Compound; Space group; System; experimental value; Theory; Volume [Å3/atom]
CdHgZnSe3; No. 44; -; -; Stillinger-Weber (force field); 26.1
cubic barium titanium oxide; -; +2.4% equibiaxial strain in (001); unstrained BaTiO3 (Pm-3m): volume 12.87 Å³/atom (diffraction); rigid-ion Morse (force field); 13.1
Mg3Y2As4; No. 215; +0.75% equibiaxial strain in (001); -; MACE-MPA-0 (machine-learned potential); 29.7
Ge5Sn; P2/m; -; -; SevenNet-l3i5 (machine-learned potential); 25.5
Fe5CdO8; No. 216; -; -; PET-OMat-S (machine-learned potential); 11.9
Ge3Sn3N8; No. 174; -; -; PBEsol; 14.2
CsZn2Al2; No. 139; -; -; PBE+D3(BJ); 24.2
wurtzite boron nitride; -; -; BN (F-43m): volume 5.91 Å³/atom (diffraction); MS2; 5.9
Cd2AsI; R-3m; +2% biaxial strain in the (10-10) plane; -; PET-OMat-S (machine-learned potential); 28.6
RuCoPtNi; Pmmm; -; -; MACE-MPA-0 (machine-learned potential); 13.0
LaHg2; No. 191; -; volume 25.83 Å³/atom (diffraction); LDA; 24.4
LuScTa2Se8; No. 8; -; -; PBEsol; 26.4
CdZnTe2; R3m; at 2 GPa; -; PBEsol; 29.6
VPtNi; Pmmm; +1.5% biaxial strain in the (001) plane; -; MACE-MPA-0 (machine-learned potential); 13.4
AuAgGa2; No. 225; -; -; PBE; 18.1
CdBeSSe; P3m1; -; -; PET-MAD-S 1.6+D3(BJ) (machine-learned potential); 20.6